{"compound": "Cu2Te3", "space_group": "C2/m", "method": "vdW-DF-cx", "formation energy from the elements [eV per atom]": 0.0}
{"compound": "MnHfSb2", "space_group": "P-3m1", "method": "r2SCAN meta-GGA", "formation energy from the elements [eV per atom]": -0.4}
{"compound": "Cu2LiAsS4", "space_group": "I-42m", "method": "r2SCAN meta-GGA", "formation energy from the elements [eV per atom]": -0.5}
{"compound": "Ca5Sb3O", "space_group": "I4/mcm", "method": "r2SCAN meta-GGA", "formation energy from the elements [eV per atom]": -1.7}
{"compound": "Nb2HfB4", "space_group": "Immm", "method": "r2SCAN meta-GGA", "formation energy from the elements [eV per atom]": -0.9}
{"compound": "Bi3Ni", "space_group": "Pnma", "method": "r2SCAN+rVV10", "formation energy from the elements [eV per atom]": 0.0, "expt.": "formation enthalpy -0.02073 eV/atom (298.15 K, solution calorimetry in liquid Bi)"}
{"compound": "Zn2CdMgS4", "space_group": "I-42m", "method": "r2SCAN meta-GGA", "formation energy from the elements [eV per atom]": -1.1}
{"compound": "Ir2Zr", "space_group": "Fd-3m", "method": "r2SCAN meta-GGA", "formation energy from the elements [eV per atom]": -0.7}
{"compound": "SnBeN2", "space_group": "I-42d", "method": "r2SCAN meta-GGA", "formation energy from the elements [eV per atom]": -0.4}
{"compound": "ZnLiPS4", "space_group": "I-4", "method": "r2SCAN meta-GGA", "formation energy from the elements [eV per atom]": -0.8}
{"compound": "K3HSe2O8", "space_group": "C2/c", "method": "r2SCAN meta-GGA", "formation energy from the elements [eV per atom]": -1.4}
{"compound": "Ir2SrO6", "space_group": "P-31m", "method": "r2SCAN meta-GGA", "formation energy from the elements [eV per atom]": -1.4}
{"compound": "Rh4Zn3As", "space_group": "P4/mmm", "method": "DFT (PBEsol)", "formation energy from the elements [eV per atom]": -0.4}
{"compound": "Fe2Gd", "space_group": "Fd-3m", "method": "DFT (PBEsol)", "formation energy from the elements [eV per atom]": -0.1, "expt.": "formation enthalpy -34.79 kJ/mol (298 K, solution calorimetry in molten Al)"}
{"compound": "Cu8Mn", "space_group": "I4/mmm", "method": "r2SCAN meta-GGA", "formation energy from the elements [eV per atom]": 0.0}
{"compound": "YAl2N3", "space_group": "Cmc21", "method": "r2SCAN meta-GGA", "formation energy from the elements [eV per atom]": -1.6}
{"compound": "Sn6Mn6Tm", "space_group": "P6/mmm", "method": "r2SCAN meta-GGA", "formation energy from the elements [eV per atom]": -0.2}
{"compound": "Ti8O13", "space_group": "R-3", "method": "r2SCAN+U", "formation energy from the elements [eV per atom]": -3.2}
{"compound": "BaGdCuO5B", "space_group": "P4bm", "method": "r2SCAN meta-GGA", "formation energy from the elements [eV per atom]": -2.7}
{"compound": "CuBiOS", "space_group": "P4/nmm", "method": "r2SCAN meta-GGA", "formation energy from the elements [eV per atom]": -0.8}
{"compound": "Na2CsSb", "space_group": "Pmmn", "method": "r2SCAN+rVV10", "formation energy from the elements [eV per atom]": -0.6}
{"compound": "Rb2S", "space_group": "Pnma", "method": "r2SCAN meta-GGA", "formation energy from the elements [eV per atom]": -1.2, "expt.": "Rb2S (Fm-3m): formation enthalpy -83.2 kcal/mol (298 K)"}
{"compound": "As8S3", "space_group": "R32", "method": "r2SCAN meta-GGA", "formation energy from the elements [eV per atom]": -0.1}
{"compound": "MoCrF6", "space_group": "R-3", "method": "r2SCAN+U", "formation energy from the elements [eV per atom]": -2.9}
{"compound": "CuGeAsSe", "space_group": "R3m", "method": "HSEsol", "formation energy from the elements [eV per atom]": -0.2}
{"compound": "Pb2PtO4", "space_group": "Pbam", "method": "r2SCAN+rVV10", "formation energy from the elements [eV per atom]": -1.1}
{"compound": "V3Si2O8", "space_group": "Pc", "method": "r2SCAN+U", "formation energy from the elements [eV per atom]": -2.7}
{"compound": "Zr3AsTe3", "space_group": "P6_3/m", "method": "r2SCAN meta-GGA", "formation energy from the elements [eV per atom]": -1.2}
{"compound": "Mg6SiO8", "space_group": "Fm-3m", "method": "r2SCAN+rVV10", "formation energy from the elements [eV per atom]": -3.0}
{"compound": "double perovskite WMnBa2O6", "method": "r2SCAN meta-GGA", "formation energy from the elements [eV per atom]": -2.8}
{"compound": "D019 Fe3Ga", "space_group": "P63/mmc", "method": "r2SCAN meta-GGA", "formation energy from the elements [eV per atom]": -0.1}
{"compound": "CoMgF6", "space_group": "C2/m", "system": "ISPIN = 1", "method": "r2SCAN+U", "formation energy from the elements [eV per atom]": -2.4}